DFT results

Ti3Ni3PtSb4 (Cm, monoclinic) by GW (G0W0 from r2SCAN) => theoretical bandgap energy 0.78 eV
YFe3Ni2 (P6/mmm, hexagonal) by vdW-DF-cx => density of states within about 0.2 eV of the Fermi energy 1.093 states/eV per atom, spin polarization ratio near the Fermi energy -42.08 %, highest spin magnetic moment among all atomic sites 2.162 μB
PN2Cl5 (P1) by HSE06+D3 => longest N bond length in the first coordination shell 1.102 Å
dititanium carbide (Ti2C) (P-3m1, trigonal) by MS1 (remark: doubtful: it includes the strain energy of another functional's geometry) => formation enthalpy -0.64 eV atom⁻¹
CaCoF5 (C2/m, monoclinic) by PBEsol0 => magnetic moment 0.00 μ_B/atom
C17H10N5O8Te4 (P-1, triclinic) by r2SCAN+D3(BJ) (remark: doubtful: the cell isn't fully relaxed) => directional harmonic mean hole mass ⟨1/m_h*⟩⁻¹ 1.146 m₀
La2Rh3Zn (R-3m, rhombohedral) by vdW-DF3-opt1 => mean atomic volume 18.6 Å3/atom
BaBi2Ga2O7 (R32) by MACE-MPA-0 (machine-learned potential) (remark: without LO-TO splitting) => top zone-centre optical mode 743 1/cm
RbBaAs (P-62m, hexagonal) by r²SCAN => formation enthalpy -0.83 eV atom⁻¹
Ca3HfRh8 (P3m1) by MACE-MPA-0 (machine-learned potential) => mean atomic volume 17.6 Å3/atom
tetrafluorosilane (SiF4) (C2/c, monoclinic), +2% biaxial strain in (001), no Poisson relaxation by DD-r2SCANH => theoretical bandgap energy 15.54 eV
Hf2CrNi (P4/mmm) by r2SCAN+SOC => density of states within about 0.2 eV of the Fermi energy 0.821 states/eV per atom, highest spin magnetic moment among all atomic sites 2.128 μB, maximum absolute site-resolved orbital moment m_orb 0.072 μB
aluminium selenide (Al2Se3) (Pna2_1, orthorhombic), 6 GPa by GGA-PBEsol => mean atomic volume 19.8 Å3/atom; vs lab value: Al2Se3 (Cc) at ambient pressure: volume = 24.63 Å³/atom (diffraction)
Sc2Sb2Se3Te3 (Pm, monoclinic), 4 GPa by r²SCAN => mean atomic volume 26.3 Å3/atom
calcium squarate (CaC4O4) (I4_1/amd, tetragonal) by B1WC => theoretical minimum vertical band gap 5.436 eV
LaFCl2 (P63/mmc), -0.8% biaxial strain in the (0001) plane by HSE06+D3 => out-of-plane strain ε_⊥ for the (0001) orientation 0.493 %
Ba2Fe3O5 (Immm, orthorhombic) by r²SCAN => density of states within about 0.2 eV of the Fermi energy 0.423 states/eV per atom, spin polarization ratio near the Fermi energy -99.73 %, highest spin magnetic moment among all atomic sites 3.687 μB
Au2CuSb (P4/mmm, tetragonal) by RPA@r2SCAN => formation enthalpy 0.08 eV atom⁻¹
Ta2Ru4CoNi (P4/mmm, tetragonal), uniaxial strain ∥ [001]: -3%, transverse dimensions constant by r²SCAN (remark: doubtful) => strain energy E_s 15.21 meV/atom
SrAgTeF (P4/nmm) by SevenNet-l3i5 (machine-learned potential) => elastic tensor component C44 16.99 GPa, Poisson's ratio (Hill) 0.328, longitudinal wave velocity of the polycrystalline aggregate 3.324 km s⁻¹, speed of sound (shear waves, polycrystal) 1.683 km s⁻¹, θ_D^el 196.8 K
SrNbB4 (P6/mmm, hexagonal) by TM => theoretical bandgap energy 0.00 eV
ScMnNS (P4/mmm, tetragonal) by r2SCAN+SOC => density of states within about 0.2 eV of the Fermi energy 0.222 states/eV per atom, highest spin magnetic moment among all atomic sites 4.133 μB, maximum absolute site-resolved orbital moment m_orb 0.004 μB
germyl chloride (GeH3Cl) (Cmc2_1, orthorhombic), 1 GPa by HSE06+D3 => theoretical bandgap energy 6.04 eV
tantalum(V) oxide (Ta2O5) (Pmmn, orthorhombic), +1% [100] uniaxial strain by WC => theoretical bandgap energy 1.98 eV; vs lab value: unstrained Ta2O5 (Amm2): band gap = 4.0 eV (powder, diffuse reflectance)